First-principles data

calcite-type InBO<sub>3</sub> by DFT (r2SCAN) -> mass density 5.50 g cm⁻³, formation energy ΔE<sub>cp</sub> relative to the most competing phases -90 meV per atom, energy of cohesion 5.71 eV per atom
Y<sub>6</sub>Ti<sub>21</sub>C<sub>26</sub> [Fm-3m, No. 225], H in an interstitial position by DFT (r2SCAN) -> binding energy of a single interstitial H atom 1.41 eV, relaxation volume Ω<sub>rel</sub> of an interstitial hydrogen atom 0.9 Å^3, Δμ<sub>tot</sub> of the cell upon incorporation of a single H atom -0.90 μ_B
Mg<sub>4</sub>Zn<sub>2</sub>As<sub>2</sub>Te<sub>3</sub> [P6<sub>3</sub>/mmc, No. 194], (11-20) surface plane by r2SCAN+rVV10 -> surface energy per unit area 0.67 J m-2
Co<sub>2</sub>Ni<sub>3</sub>Zn<sub>2</sub>Ga<sub>2</sub>Ge<sub>2</sub> [Immm, No. 71] by DFT (r2SCAN) -> maximum magnetic moment on an individual atom 1.32 μ_B, energy gain of the FM state over the most stable alternative spin configuration -23.1 meV per magnetic atom
Bi<sub>10</sub>MnTe<sub>7</sub> [P-3m1, No. 164] by r2SCAN+rVV10 -> modulus of rigidity 21 GPa, Young's modulus 52 GPa
V<sub>3</sub>Ni<sub>9</sub>Cu<sub>2</sub>Zn<sub>2</sub> [P2<sub>1</sub>/m, No. 11], (001) surface plane, slab: large by RPBE -> E<sub>ads</sub>(H) from RPBE -0.11 eV, E<sub>ads</sub>(S) from RPBE -0.69 eV, RPBE adsorption energy of H relative to that of S 0.58 eV
TiGe23N32 [R-3m] by r2SCANh -> calculated band-gap energy (incl. SOC) 2.91 eV, mass density 6.53 g cm⁻³, formation energy ΔE<sub>cp</sub> relative to the most competing phases 127 meV per atom
Na<sub>3</sub>Ni<sub>2</sub>O<sub>6</sub> [C2/m, No. 12] by DFT (r2SCAN) (remark: the magnetic order is undecided) -> maximum magnetic moment on an individual atom 0.13 μ_B, μ<sub>0M</sub> 0.10 T, abs((N_↑ − N_↓)/(N_↑ + N_↓)) at E<sub>F</sub> 100 %
CsBaBiTeO<sub>6</sub> [F-43m, No. 216] by DFT (r2SCAN) -> mass density 7.39 g cm⁻³, formation energy ΔE<sub>cp</sub> relative to the most competing phases 58 meV per atom, energy of cohesion 4.17 eV per atom
LaCuSi [P6<sub>3</sub>/mmc, No. 194] by DFT (r2SCAN) -> modulus of rigidity 48 GPa, Young's modulus 121 GPa
Mg(BF<sub>4</sub>)<sub>2</sub> [P-3m1, No. 164] by r2SCAN+rVV10 -> formation energy -3.32 eV per atom
NaLiBa3Ca5B6N12 [Cm] by hybrid DFT (HSE06) -> calculated VBM–CBM gap 3.44 eV
Sr<sub>7</sub>Sn<sub>23</sub>Sb<sub>2</sub>O<sub>32</sub> [P1, No. 1], (210) surface plane by DFT (r2SCAN) -> surface energy per unit area 0.39 J m-2
SnSe [R3m, No. 160] by r2SCAN+rVV10 -> V/N 27.0 Å^3/atom; vs experimental value: SnSe (Fm-3m): volume 27.27 Å³/atom (diffraction)
Cd<sub>2</sub>GeTe<sub>4</sub> [P-42m, No. 111] by r2SCAN+rVV10 -> modulus of rigidity 12 GPa, Young's modulus 32 GPa
Cs2 F3 H3 Na1 Y1 [#160] by DFT (r2SCAN) -> bulk elastic modulus 26 GPa
B5Ba10CuN12 [P42/m], (100)-oriented surface by DFT (r2SCAN) (remark: perhaps lowered by a distortion) -> surface energy per unit area 0.80 J m-2
Heusler Ru<sub>2</sub>TiSn by DFT (r2SCAN) -> modulus of rigidity 123 GPa, Young's modulus 312 GPa
K3SbO [P1] by DFT (r2SCAN) -> formation energy -1.05 eV per atom
MgInAlSnSb4 [I-4], no spin by r2SCAN+rVV10 -> formation energy -0.20 eV per atom
Al<sub>3</sub>BC [P6<sub>3</sub>cm, No. 185] by DFT (r2SCAN) -> mass density 2.86 g cm⁻³, energy of cohesion 5.11 eV per atom
Cs<sub>2</sub>SnTe<sub>3</sub> [Cmce, No. 64] by a learned potential, on slabs that it relaxed and DFT didn't -> Wulff-averaged surface energy from slabs optimized by a machine learning interatomic potential without DFT relaxation 0.27 J m-2, fractional contribution of the dominant facet family to the Wulff surface area, using MLFF-relaxed rather than DFT-relaxed slabs 38 %, Wulff shape flatness (MLIP-relaxed slabs, no DFT relaxation) 1.03, Wulff shape elongation (MLIP-relaxed slabs, no DFT relaxation) 1.12, ECS sphericity from MLFF-relaxed slabs without DFT relaxation 0.93
Ag2Se [P21/c], (10-4) surface by DFT (r2SCAN) -> surface energy per unit area 0.29 J m-2
Lu<sub>3</sub>MgAs<sub>3</sub>Te [P4/nmm, No. 129], element: As by r2SCAN, with a core hole -> average As 3d5/2 core-electron binding energy (CEBE) in the core-hole approach 39.95 eV, site-to-site spread in As 3d5/2 binding energy (max − min) 0.03 eV